Calculated properties

At the r²SCAN level, ordered InSbP0.5As1.5 in #25 (sheared by +3.38% between the [010] and [001] axes) (remark: doubtful) shows a density of states within about 0.2 eV of the Fermi level of 0.224 states/eV per atom.

At the PBE level, Ta2PbSiGe4 in #111 ((001) in-plane biaxial strain of +1%) shows a density of states within about 0.2 eV of the Fermi level of 0.682 states/eV per atom, an energy relative to the unstrained cell of 0.682 meV/atom and a mean in-plane stress, positive in tension of 0.399 GPa.

At the PBE+D2 level, Se in Pmc21 (at 1.5 GPa) (remark: doubtful) shows a mean Fermi velocity of 11.69 10⁵ m/s.

According to PBEsol, L11 CoPt (AFM, alternating (10-11) planes) has a volume of 13.0 Å³/atom. In the lab, CoPt (P4/mmm) shows a volume of 13.34 Å³/atom (diffraction).

According to rigid-ion Morse (force field), Ba3ZrTi2O9 in #99 (ε_[001] = +0.5%, uniaxial) (remark: doubtful) has a volume of 13.6 Å³/atom.

At the PBE level, MgMn6Ga3As3 in P-6m2 (+0.8% biaxial strain in the (0001) plane) shows a density of states within about 0.4 eV of the Fermi level of 0.577 states/eV per atom, a spin polarisation near the Fermi level of -16.64 %, a largest spin moment on one atom of 2.190 μB, an energy relative to the unstrained cell of 1.491 meV/atom and a mean in-plane stress, positive in tension of 2.158 GPa.

According to PBE, RuCoNiSi6 in #156 (ε_[1-100] = +1%, uniaxial) has a density of states within about 0.2 eV of the Fermi level of 0.346 states/eV per atom.

According to HSE06@PBE, ordered LiTa0.5Nb0.5O3 in #146 ((0001) in-plane biaxial strain of +1.5%) has a calculated smallest direct gap of 6.014 eV.

According to SevenNet-l3i5+D3(BJ) (machine-learned potential), GaAlAsSb in R3m has an elastic constant C44 of 22.71 GPa.

At the PBE level, MoO3 in #40 (at the lattice parameters of CrO3) (remark: doubtful) shows a mean electron mass of 5.52 m_e.

According to PBEsol+U, ordered W0.5Mo0.5O3 in #225 (remark: without LO-TO splitting) has a top optical phonon of 1024 cm-1.

At the PBE+D3(BJ) level, ordered W0.25Mo0.75S2 in #187 (ε_[11-20] = +1.5%, uniaxial) shows a calculated band gap of 0.76 eV.

According to PBEsol, RuCoAl2 in #123 ((001) in-plane biaxial strain of -0.8%) has a volume of 12.2 Å³/atom.

According to PBE, Ti4CN3 in #65 has a longest distance from N to its first shell of neighbours of 2.160 Å.

At the LDA level, PrFe2GaSb in #107 (remark: doubtful) shows a lattice constant a of 4.147 Å, a lattice constant c of 10.24 Å, a density of 8.373 g/cm³ and a mean distance to the nearest neighbour of 2.510 Å.

At the r2SCAN+rVV10 level, GaSbTe3 in #160 (at the lattice parameters of InSbTe3) shows a density of states within about 0.2 eV of the Fermi level of 0.240 states/eV per atom.

At the PBE level, WC-type NbN in #187 (12 GPa) shows a density of states within about 0.2 eV of the Fermi level of 0.114 states/eV per atom.

According to PBE, GeSn2 in P-3m1 (at 3 GPa) has a density of states within about 0.2 eV of the Fermi level of 0.086 states/eV per atom.

At the LDA level, GeSSe in #7 shows an energy of formation of -0.30 eV/atom.

According to PBEsol, tetragonal SrC2 in #139 has a lowest optical phonon at the zone centre (negative if imaginary) of 194.7 cm⁻¹.

According to PBEsol, Li2Zn in #191 has a calculated band gap of 0.00 eV.

According to PET-MAD-S 1.6+D3(BJ) (machine-learned potential), BeIBr in #46 has a volume of 30.7 Å³/atom.

According to PBEsol, Fe3GeS4O in #187 has a net moment of 1.22 μB/atom.

According to SevenNet-l3i5+D3(BJ) (machine-learned potential), MoSSe in Cm has a volume of 18.7 Å³/atom.